Simulation summary

With DFT (r2SCAN), we obtain for ordered Mg0.75Zn0.25O [No. 187] a volume of 11.0 Å³/atom.

Calculations on half-Heusler PdMnSb with PET-OMat-S (machine-learned potential) yield a volume of 20.0 Å³/atom. When it is measured, the volume is 20.16 Å³/atom (diffraction).

Calculations on Cu2TlTe2 [No. 139] (under 3 GPa) with DFT (PBE) yield a volume of 23.5 Å³/atom.

Calculations on SnGeSi4 [No. 156] (uniaxial strain ε = +0.75% along [1-100]) with GFN1-xTB (tight binding) yield a volume of 23.9 Å³/atom.